LDA predicts that Y2PN2 [I4/mmm, tetragonal] (on the lattice of U2PN2) has a calculated VBM–CBM gap of 0.00 eV.

MN15-L gives Au3VTe4 [P-42m, tetragonal] a calculated VBM–CBM gap of 0.00 eV.

As measured, WS2 (P-6m2) has an optical gap of 1.97 eV (film, 1 layer, optical absorption edge). LC-ωPBE gives WS2 [P-6m2, hexagonal] (+1.5% biaxial strain in the (0001) plane) a calculated VBM–CBM gap of 5.38 eV.

WC gives LaY2Co2B2O3 [I4/mmm, tetragonal] a calculated VBM–CBM gap of 0.00 eV.

BLYP gives Hf4PtGa [I422, tetragonal] a calculated VBM–CBM gap of 0.00 eV.

HSEsol predicts that Sr4As2ClBr [P2/m, monoclinic] (P2/m order with 46% unlike pairs) has a calculated VBM–CBM gap of 1.93 eV.

LDA predicts that Lu3PtAu2 [P4/mmm, tetragonal] has a calculated VBM–CBM gap of 0.00 eV.

HSE06 predicts that Co6Li2CdSi3 [Cmmm] has a calculated VBM–CBM gap of 0.00 eV.

HSE12s gives Sc2IrNi2Pt [C2/c, monoclinic] a calculated VBM–CBM gap of 0.00 eV.

LDA (VWN) gives BeZnTe2 [Pm] (Pm order with 58% unlike pairs) a calculated VBM–CBM gap of 1.76 eV.

HSEsol predicts that C2H6Cl2SSe [P21, monoclinic] has a calculated VBM–CBM gap of 3.87 eV.

HSE06 predicts that LiNbO3-type ZnPbO3 [R3c] has a calculated VBM–CBM gap of 1.13 eV.

PBEsol gives TiMoSi6C8 [R3m, rhombohedral] (at 10 GPa) a calculated VBM–CBM gap of 0.00 eV.

HSE06 predicts that Mg3Nb6O11 [P-3m1] (-1.5% biaxial strain in the (0001) plane) has a calculated VBM–CBM gap of 1.19 eV.

evGW0@r2SCAN gives BeCdSnO4 [I-4] a calculated VBM–CBM gap of 3.75 eV.

HSE06 predicts that PbZn5S6 [P3m1, trigonal] has a calculated VBM–CBM gap of 1.28 eV.